| Crystal | Symmetry | System | measured | Method | Cell volume per atom [Å³ per atom] |
|---|---|---|---|---|---|
| orthorhombic Ga4Na9 | Cmcm | (001)-plane biaxial strain: -3% | - | DFT-PBEsol | 24.5 |
| monoclinic PbSnGe2P2As2 | Cm | - | - | DFT (r2SCAN) | 22.0 |
| tetragonal CuZr | P4/nmm | - | - | MEAM (force field) | 17.2 |
| tetragonal SnSiO4 | P-421m | - | - | DFT-PBE | 10.2 |
| cubic CdSe | F-43m | - | CdSe (P63mc): volume = 28.05 Å³/atom (diffraction) | DFT-PBE | 29.8 |
| GeScInSe4 | I-4m2 | +2% biaxial strain in the (001) plane | - | PET-MAD-S 1.6 (machine-learned potential) | 25.0 |
| MnCoNi6 | P4/mmm | -0.8% biaxial strain in the (001) plane | - | PET-OMat-S (machine-learned potential) | 11.0 |
| orthorhombic Sc2LuN3 | Immm | uniaxial [001] strain of +2.4% | - | WC | 12.0 |